DFT results

When HgZn3SeTeS2 (Pmm2) is calculated with GGA-PBEsol, the bulk modulus B is 62 GPa. When RaPbWO6 (P312) is calculated with DFT-LDA (remark: doubtful), the harmonic average of the effective mass of holes over crystal directions is 1.949 m₀. We ran optPBE-vdW on CrB-type YSi (under uniaxial strain of -1.5% in the [010] direction) and found that its lowest Γ-point phonon frequency excluding acoustic modes (imaginary reported as negative) is 146.1 cm⁻¹. When AgCaGeSi2 (I4mm) is calculated with PET-OMat-S (machine-learned potential), the enthalpy of formation is -0.1 eV/atom. When Lu2Ba2O5 (Ima2) is calculated with HSE06 hybrid DFT, the theoretical energy gap is 3.9 eV. We ran GGA-PBEsol on GaPOS3 (P1) (under uniaxial strain of -1.2% in the [001] direction) (remark: without LO-TO splitting) and found that its highest optical phonon frequency at Γ is 946 cm⁻¹. When CaZn3O4 (R-3m) is calculated with PET-OMat-S (machine-learned potential), the lowest Γ-point phonon frequency excluding acoustic modes (imaginary reported as negative) is 81.61 cm⁻¹. When RbKCsTiOF5 (Imm2) is calculated with HSE06 hybrid DFT, the theoretical energy gap is 6.3 eV. When RuNbTa (Fmm2) is calculated with GGA-PBEsol, the DOS near EF (about ±0.4 eV) is 0.852 states/eV per atom, the largest normal-mode wavenumber at the simulation cell's Brillouin-zone center is 246.6 cm⁻¹ and the excess enthalpy over a mechanical mixture of I4/mmm Ta2Ru and I4/mmm Nb2Ru is -2.715 meV/atom. When RuB (P-6m2) is measured, a = 2.851, c = 2.855 Å (experimental value quoted from the source's ref. 10). When RuB (P-6m2) is calculated with r2SCAN meta-GGA, the cell parameter a is 2.857 angstrom, the cell parameter along the c axis is 2.845 angstrom, the crystal density is 9.242 g/cm3, the average nearest-neighbor distance ⟨dNN⟩ is 2.178 angstrom, the minimum distance from Ru to its nearest neighbors is 2.178 angstrom and the distance from Ru to its farthest first-shell neighbor is 2.178 angstrom. When Mg4STe3 (Cm) ((001) in-plane biaxial strain of -2%) is calculated with HSE06 hybrid DFT, the theoretical energy gap is 2.8 eV. We ran SG4 on V2TiC2 (R-3m) and found that its V/N is 10 Å3/atom. When Sc2TeS (P6_3/mmc) is calculated with GGA-PBEsol, the DOS near EF (about ±0.2 eV) is 0.319 states/eV per atom, the Voigt–Reuss–Hill shear modulus is 53.94 GPa, the Hill-averaged Young's modulus is 134.9 GPa, the elastic stiffness c11 is 139.6 GPa, the elastic stiffness c12 is 56.99 GPa and the elastic stiffness c13 is 65.88 GPa. We ran rVV10 on Sc2TiZn6 (P6/mmm) and found that its net magnetization is 0.1 μB per atom. As measured, Sc6WO12 (R-3) has a = 9.21, c = 8.73 Å. When Sc6WO12 (R-3) is calculated with r2SCAN meta-GGA, the cell parameter a is 9.241 angstrom, the cell parameter along the c axis is 8.728 angstrom, the crystal density is 4.982 g/cm3 and the average nearest-neighbor distance ⟨dNN⟩ is 1.993 angstrom. We ran HSE06 hybrid DFT on GaScBa (P4/nmm) and found that its theoretical energy gap is 0.0 eV. When RhNaS2 (R-3m) is calculated with GGA-PBEsol, the lowest Γ-point phonon frequency excluding acoustic modes (imaginary reported as negative) is 127.6 cm⁻¹. When Al5As2Sb3 (R-3m) ((11-20) in-plane biaxial strain of -1%) is calculated with GGA-PBEsol, the lowest Γ-point phonon frequency excluding acoustic modes (imaginary reported as negative) is 48.32 cm⁻¹. We ran GW (G0W0@r2SCAN) on Sr2H4SeS3 (Cm) (under uniaxial strain of -1% in the [001] direction) and found that its theoretical energy gap is 5.6 eV. When Ta3ZrSi3GeTe4 (Cm) is calculated with rVV10, the bulk modulus B is 54 GPa. When Zn2CdBe2S5 (R3m) ((11-20) in-plane biaxial strain of +1%) is calculated with HSE06 hybrid DFT, the lowest Γ-point phonon frequency excluding acoustic modes (imaginary reported as negative) is 45.04 cm⁻¹. We ran SevenNet-0 (machine-learned potential) on CdSn4S3Se2 (I4mm) and found that its lowest Γ-point phonon frequency excluding acoustic modes (imaginary reported as negative) is -100.6 cm⁻¹. We ran GGA-PBEsol on C3Si (Pmma) (remark: without LO-TO splitting) and found that its highest optical phonon frequency at Γ is 1106 cm⁻¹. We ran r2SCAN+rVV10 on MgZn7S5Se3 (P3m1) and found that its electron effective mass m* is 0.18 m₀. When NiIrGe (P4/nmm) is calculated with r2SCAN+rVV10, the enthalpy of formation is -0.1 eV/atom. When Mg2Ag2Sr3P4 (P-3m1) is calculated with HSE06 hybrid DFT, the bulk modulus B is 59 GPa. When InS (Pnnm) is measured, the formation enthalpy is -138.1 kJ/mol (298.15 K). When orthorhombic InS (Pnnm) is calculated with GGA-PBEsol, the enthalpy of formation is -0.5 eV/atom. We ran PET-OMAD-S (machine-learned potential) on AgBa2Si (R3m) and found that its enthalpy of formation is -0.3 eV/atom. In experiments on Li3PO4 (Pnma), the highest zone-centre phonon is 1153 cm⁻¹ (powder, infrared absorption). When Li3PO4 (P-43m) is calculated with GGA-PBEsol (remark: without LO-TO splitting), the highest optical phonon frequency at Γ is 1036 cm⁻¹. When unstrained MnGaGe (Cu2Sb type, P4/nmm) is measured, the saturation moment per atom is 0.553 μB. When MnGaGe (P4/nmm) (+2.25% shear strain between [110] and [001]) is calculated with GAM, the net magnetization is 1.0 μB per atom. As measured, MgS (Fm-3m) has a volume of 17.61 Å³/atom (diffraction). When MgS (P4/nmm) is calculated with HSE06+D3, the V/N is 20 Å3/atom. We ran HSE06 hybrid DFT on MnPt5 (Cmmm) (remark: without LO-TO splitting) and found that its highest optical phonon frequency at Γ is 220 cm⁻¹.